DFT results

PET-OMAD-S (machine-learned potential) gives Na2SrSnBr6 (R3) a ΔEf of -1.6 eV per atom.
PBEsol+U gives CuAgF6 (R-3) (+2.4% biaxial strain in the (11-20) plane, other dimensions held) (remark: doubtful: a missing or small moment may come from starting with too little spin, or none) a net spin moment of 0.0 μ_B/atom.
PBEsol gives In3Ga4PAs6 (Cm) a lowest Γ-point phonon frequency excluding acoustic modes (imaginary reported as negative) of 45.67 1/cm.
LDA predicts that Cu2Au3La (P6/mmm) has a D(E) averaged from about 0.2 eV below to about 0.2 eV above EF of 0.684 states/eV per atom.
PBEsol predicts that KCsGeCl6 (F-43m) has a ΔEf of -1.5 eV per atom.
r²SCAN-L predicts that TiV2Si2C5 (P3m1) has a D(E) averaged from about 0.2 eV below to about 0.2 eV above EF of 0.482 states/eV per atom.
PBEsol predicts that Al3Nb (P4/mmm) has an electrical resistivity at 300 K of 14 micro-ohm cm. Experimentally, Al3Nb (I4/mmm) has a resistivity of 49 μΩ cm (293 K).
MACE-MPA-0 (machine-learned potential) predicts that InGaY4As6 (Cm) has a bulk modulus of 50 GPa.
MACE-MPA-0 (machine-learned potential) predicts that InTlSr2Br5Cl (P1) has a V/N of 40 A^3/atom.
HSE06 gives ordered Sn0.1Ge0.3Si0.6 (R3m) (+2.4% biaxial strain in the (0001) plane, other dimensions held) a theoretical band gap of 0.6 eV.
r²SCAN+D3(BJ) predicts that W2S3Te (P3m1) (+2% uniaxial strain along [11-20]) has a lattice parameter a of 3.257 Å, a unit-cell parameter c of 12.80 Å, a mass density of 8.257 g/cm^3, a mean nearest-neighbour (NN) spacing of 2.458 Å, a minimum distance from S to its nearest neighbors of 2.402 Å and a maximum first-shell bond length around sulfur of 2.437 Å.
HSE06 predicts that SnSr2S4 (Ama2) has a V/N of 27 A^3/atom. In experiments on it, the volume is 26.61 Å³/atom (diffraction).
HSE06 predicts that kotulskite (PdTe) (P63/mmc) (-1.2% uniaxial strain along [1-100]) has a V/N of 21 A^3/atom. In the lab, unstrained PdTe (P63/mmc) shows a volume of 21.17 Å³/atom (diffraction).
r2SCAN predicts that VW2Nb2Ta (Cmmm) has a D(E) averaged from about 0.2 eV below to about 0.2 eV above EF of 1.024 states/eV per atom, a directionally averaged bare plasma frequency of 7.224 eV and a ρ × λ (directional average) of 5.957 10⁻¹⁶ Ω m².
PBEsol gives InCuMgTe3 (Cm) a ΔEf of -0.4 eV per atom.
rVV10 gives TaSe2 (R-3m) a D(E) averaged from about 0.2 eV below to about 0.2 eV above EF of 0.579 states/eV per atom and an average Fermi velocity of 4.681 10⁵ m/s.
HSE06+D3(BJ) predicts that ordered In0.25Ga0.75Te0.5S0.5 (P3m1) (+3.38% shear strain between [1-100] and [11-20]) has a theoretical band gap of 0.5 eV.
HSE06 predicts that Ni2In3 (Immm) has a D(E) averaged from about 0.2 eV below to about 0.2 eV above EF of 0.261 states/eV per atom.
HSE06 gives SiC (I212121) a theoretical band gap of 0.2 eV. When SiC (α, P63mc) is measured, the band gap is 3.1 eV (300 K).
HSE06 gives cubic ReO3 (Pm-3m) (at 12 GPa) a D(E) averaged from about 0.2 eV below to about 0.2 eV above EF of 0.172 states/eV per atom and an average Fermi velocity of 10.91 10⁵ m/s.
HSE06 gives Pt3TaMg2 (P4/mmm) a theoretical band gap of 0.0 eV.
PBEsol predicts that Ga2CaP2O7 (R32) has a lowest Γ-point phonon frequency excluding acoustic modes (imaginary reported as negative) of 11.83 1/cm, a relative permittivity εr (electronic contribution, averaged over directions) of 3.228, a static refractive index n(0) averaged over directions of 1.797 and a Δn (ne − no) of -0.078.
r2SCAN predicts that wurtzite AlAs (P63mc) (at 4 GPa) has a V/N of 22 A^3/atom. Experiment gives AlAs (F-43m) at ambient pressure a volume of 22.67 Å³/atom (diffraction).
HSE06 predicts that Fe9Ge (C2/m) has a D(E) averaged from about 0.2 eV below to about 0.2 eV above EF of 0.388 states/eV per atom, an electron spin polarization in an energy window around EF of -38.40 % and a maximum site-projected spin moment of 3.075 μ_B.